Calculated properties

Within optB88-vdW, ReSnS3Se (P3m1) is found to have a volume per atom of 21.6 Å3/atom.
ordered Sb2S1.5Te1.5 (C2/m) (-1.2% uniaxial strain along [001]) was studied in LDA, where its volume per atom equals 27.8 Å3/atom.
Within LDA, ordered SnSSe0.5Te0.5 (P3m1) (+2% biaxial strain in the (0001) plane) is found to have a volume per atom of 25.2 Å3/atom.
Within LDA, In (indium) (I-43d) (-2% biaxial strain in the (001) plane) is found to have a volume per atom of 24.8 Å3/atom. Experimentally, unstrained In (I4/mmm) has a volume of 26.02 Å³/atom (diffraction).
Ni2Co2RuSi10 (R3m) (-1.5% uniaxial strain along [1-100]) was studied in PBEsol, where its volume per atom equals 13.0 Å3/atom.
Ga2ZnNa6 (R-3m) was studied in LDA, where its volume per atom equals 24.2 Å3/atom.
ordered Na0.5Cs0.5Cl0.5I0.5 (P4/mmm) was studied in PBEsol, where its volume per atom equals 42.7 Å3/atom.
wurtzite aluminum antimonide (P6_3mc) was studied in PET-OMAD-S+D3(BJ) (machine-learned potential), where its volume per atom equals 28.2 Å3/atom. Measurements on AlSb (F-43m) find a volume of 28.86 Å³/atom (diffraction).
Within r2SCAN, bridgmanite (magnesium metasilicate) is found to have a volume per atom of 8.1 Å3/atom. Experimentally, it has a volume of 8.14 Å³/atom (298 K, diffraction).
ordered NiGe0.5Si0.5 (Pmn2_1) was studied in PET-OMat-S (machine-learned potential), where its volume per atom equals 12.9 Å3/atom.
Within PBE+D3(BJ), ZnSiN2 (zinc silicon nitride) (R3m) (at 5 GPa) is found to have a volume per atom of 10.3 Å3/atom.
Within PBE, InGaS3 (R3c) is found to have a volume per atom of 20.8 Å3/atom.
Sn2PbSiO8 (C2) was studied in PBE, where its volume per atom equals 14.1 Å3/atom.
Within rigid-ion Morse (force field), ScAlO3 (Cm) (+1.5% biaxial strain in the (100) plane) is found to have a volume per atom of 11.2 Å3/atom. In the lab, unstrained ScAlO3 (Pnma) shows a volume of 9.30 Å³/atom (diffraction).
Within MACE-MPA-0 (machine-learned potential), Ni5PtFeMn (P4/mmm) is found to have a volume per atom of 12.0 Å3/atom.
TiZrHfSe6 (P3m1) was studied in PBEsol, where its volume per atom equals 20.4 Å3/atom.